Calculated properties

When unstrained ZnO (P63mc) is measured, the band gap is 3.37 eV (300 K). Calculations on rock-salt ZnO ([111] axis strained uniaxially by -1.5%) with DFT (PBEsol) yield a calculated E_g (direct) of 2.244 eV.
With CAM-B3LYP, we obtain for C2H4N2Te2 (space group No. 14) a calculated E_g (direct) of 4.650 eV.
With AM05, we obtain for cubic double perovskite Sr2ZnWO6 a calculated E_g (direct) of 3.020 eV.
With MGGAC, we obtain for Ta2Se5 (space group No. 59) (-3% equibiaxial strain in (001)) a calculated E_g (direct) of 0.986 eV.
Calculations on La4NiO8 (space group No. 65) ([001] axis strained uniaxially by +1%) with HSEsol yield a calculated E_g (direct) of 2.063 eV.
With GLLB-SC, we obtain for BaSr2Ti3O9 (space group No. 123) (+3% (100) biaxial strain, out-of-plane dimension fixed) a calculated E_g (direct) of 3.887 eV.
Calculations on Ca2ZnSb2 (space group No. 12) (+2% (010) biaxial strain, out-of-plane dimension fixed) with hybrid DFT (HSE06) yield a calculated E_g (direct) of 0.386 eV, an elastic strain energy of 6.569 meV/atom and a mean in-plane stress (negative in compression) of 1.809 GPa.
Experimentally, LaGaO3 (Pnma) at ambient pressure has a band gap of 4.4 eV. With DFT (r2SCAN), we obtain for rhombohedral LaGaO3 (space group R-3c) (at 3 GPa) a calculated E_g (direct) of 4.716 eV.
With hybrid DFT (HSE06), we obtain for CaK2Se2 (space group No. 164) (+0.8% equibiaxial strain in (10-10)) a calculated E_g (direct) of 3.003 eV, an elastic strain energy of 0.496 meV/atom and a mean in-plane stress (negative in compression) of 0.250 GPa.
Experimentally, LaF3 (P-3c1) has a band gap of 9.7 eV. Calculations on LaF3 (space group P63/mmc) with vdW-DF3-opt2 yield a calculated E_g (direct) of 6.252 eV.
Experiment gives unstrained NaLiZnS2 (alloy, P-3m1) a band gap of 3.41 eV (UV-Vis transmission). With hybrid DFT (HSE06), we obtain for NaLiZnS2 (space group P3m1) (+0.75% biaxial strain in the (0001) plane) a calculated E_g (direct) of 2.974 eV and a hole effective mass m_h* harmonically averaged over directions of 0.757 m_0.
When unstrained MgTe (β, wurtzite, P63mc) is measured, the band gap is 3.49 eV (direct). With DFT (PBEsol), we obtain for wurtzite MgTe (space group P63mc) (-4.5% uniaxial strain along [11-20]) a calculated E_g (direct) of 2.212 eV.
When SnS (orthorhombic layered, Pnma) is measured, the smallest direct gap is 1.33 eV (single crystal, 300 K, spectroscopic ellipsometry). Calculations on SnS (space group No. 11) with hybrid DFT (HSE06) yield a calculated E_g (direct) of 1.314 eV.
Calculations on Pb3CdSSe3 (space group No. 44) ([100] axis strained uniaxially by -1%) with hybrid DFT (HSE06) yield a calculated E_g (direct) of 1.586 eV and a hole effective mass m_h* harmonically averaged over directions of 0.220 m_0.
With rSCAN, we obtain for Cs3Cl2Br (space group P-6m2) (+1.6% uniaxial strain along [0001], other dimensions held) a calculated E_g (direct) of 4.893 eV.
With B1WC, we obtain for LuHfNO2 (space group No. 74) a calculated E_g (direct) of 1.752 eV and an optical transition energy (median) of 7.939 eV.